ScIn2N3 (100) (#36), 10.7 Å thick film / DFT (PBE) / E_vac − E_VBM: 5.4 eV
FeB, (001)-oriented film, thickness of about 8 Å, with substitution of the outermost Fe by Ni / DFT (PBE) / net magnetization: 0.7 μB/atom
InSbSeTe2 (#160), two-dimensional crystal, 1 ML / PBEsol+D3(BJ) (remark: doubtful) / CBM depth below vacuum: 5.2 eV
RuAl (#166), -1.5% biaxial strain in the (111) plane / DFT (PBE) / D(E) averaged from about 0.4 eV below to about 0.4 eV above E_F: 0.711 states/eV per atom
NbAs (I41md) / DFT (r2SCAN) (remark: doubtful: it includes the strain energy of another functional's geometry) / E_f: -0.8 eV/atom
ordered Cd0.5Zn0.5S (10-10) (#186), 3.5 Å thick film / PW91 / E_vac − E_VBM: 5.9 eV
Zr2CN (#123), Sc_Zr center (next to 2 C and 4 N), site fraction 1/16 / DFT (PBEsol) / D(E) averaged from about 0.4 eV below to about 0.4 eV above E_F: 0.220 states/eV per atom
B2O3 (#167), two-dimensional crystal, 2-layer / HSE06@PBE / theoretical E_g^dir: 7.472 eV
Cu2InGaO4 (P-3m1), Hg substituting for Ga, 1 in 4 / DFT (PBEsol) / substitution energy E_sub: 4.2 eV
InGa5N6 (#6) / DFT-LDA (remark: doubtful: it includes the strain energy of another functional's geometry) / E_f: -0.6 eV/atom
3R-WS2, two-dimensional crystal, 4-layer / DFT (PBE) (remark: doubtful) / E_vac − E_VBM: 4.8 eV [experiment: WS2 (R3m): ionisation energy 5.74 eV (film, 1 layer)]
Cd2V2O7 (110) (#12), 16.6 Å thick film / TPSS / E_vac − E_VBM: 7.2 eV